- CsFeF6 (space group #166): r2SCAN+rVV10 E_f -2.43 eV atom⁻¹
- LiSr2AsO (space group #123): SevenNet-0+D3(BJ) (machine-learned potential) lowest Γ-point phonon frequency excluding acoustic modes (imaginary reported as negative) 54.22 1/cm
- potassium aurate(III) (KAuO2) (space group #63): r2SCAN volume 19.1 Å³/atom; vs expt.: KAuO2 (Pmmm): volume 15.75 Å³/atom (diffraction)
- YAg5Sb (space group #123): sX-LDA density of electronic states g(E) within roughly 0.2 eV on either side of the Fermi level 0.485 states/eV per atom
- cadmium diarsenide (CdAs2) (space group #98), +1.6% uniaxial strain along [001]: LDA (remark: without LO-TO splitting) highest-frequency Γ mode without LO–TO splitting 256 1/cm
- Mg3Zn2Sn (space group #123): r2SCAN a-axis lattice constant 3.279 Å, c 10.83 Å, crystallographic density Dx 4.598 g/cm³, average nearest-neighbor distance 2.882 Å, average distance from Mg to its 8 nearest neighbors 2.946 Å
- MgAu2SiSe4 (space group Pmn21): r2SCAN (remark: doubtful) hole effective mass (harmonic mean over directions) 0.615 mₑ
- AgBSe2 (space group #122): PET-OMAD-S (machine-learned potential) E_f -0.07 eV atom⁻¹
- LiNbO3 (space group P4mm): SevenNet-l3i5 (machine-learned potential) volume 13.2 Å³/atom; vs expt.: LiNbO3 (R3c): volume 10.62 Å³/atom (300 K, diffraction)
- Ta4Nb3Ti (space group #123): vdW-DF3-opt2 E_f 0.02 eV atom⁻¹
- TiZrSnC (space group #187): r2SCAN basal-plane resistivity due to electron-phonon scattering at 300 K 13.94 micro-ohm cm, ρph(300 K) along c 53.08 micro-ohm cm, λ 0.331, electron mean free path at 300 K 8.120 nm
- palladium monotelluride (PdTe) (space group #63): PET-OMAD-S (machine-learned potential) volume 22.1 Å³/atom; vs expt.: PdTe (P63/mmc): volume 21.17 Å³/atom (diffraction)